Computed values

HSEsol predicts that half-Heusler TiNiSn in No. 216 has a V/N of 16.5 Å3/atom. As measured, it has a volume of 17.44 Å³/atom (diffraction).
MS2 gives La2O2(SO4) in No. 15 a V/N of 13.6 Å3/atom.
BEEF-vdW predicts that hcp Mg in No. 194 has an a-axis lattice constant of 3.186 Å and a unit-cell parameter c of 5.232 Å. In the lab, Mg (P63/mmc) shows a = 3.202, c = 5.208 Å (hcp, powder, 300 K, energy-dispersive synchrotron XRD).
vdW-DF3-opt2 gives demicheleite-(Cl) (BiSCl) in Pnma a heat of formation of -0.78 eV per atom. Experiment gives it a formation enthalpy of -208 kJ/mol, or -0.717 eV per atom (give or take 0.023, at 298 K, from decomposition pressures).
B3LYP gives calomel (HgCl) an a-axis lattice constant of 4.908 Å and a unit-cell parameter c of 11.139 Å. In the lab, HgCl (I4/mmm) shows a = 4.48, c = 10.906 Å.
PBEsol gives CsCl-type TlI a TO phonon wavenumber at the Brillouin zone centre of 31.5 cm^-1. Experiment gives TlI (Pm-3m) a zone-centre TO phonon of 53 cm⁻¹ (CsCl type, infrared absorption).
revPBE gives Mo2BC in No. 63 an elastic stiffness c33 of 546 GPa, an elastic stiffness c44 of 169 GPa and an elastic stiffness c66 of 174 GPa.
vdW-DF2 predicts that Sr2CdGe2OS6 in P-421m has a V/N of 26.1 Å3/atom.
rVV10 gives gamma-CsPbI3 in No. 62 (remark: it relaxed far from the starting structure) a heat of formation of -1.03 eV per atom. Measurements on it find a formation enthalpy of -538.9 kJ/mol (solution calorimetry in DMSO).
PBE+D3 predicts that D03-ordered Fe3Al has a magnetic moment of 1.46 Bohr magnetons per atom. When it is measured, the saturation moment per atom is 1.3 μB.
LAK gives Cu2O(SO4) in C2/m a V/N of 12.2 Å3/atom. As measured, it has a volume of 11.94 Å³/atom (diffraction).
PBE0 gives rock-salt BaTe in Fm-3m (on the r2SCAN+rVV10 structure) a calculated smallest direct band-gap energy Eg,dir of 3.37 eV.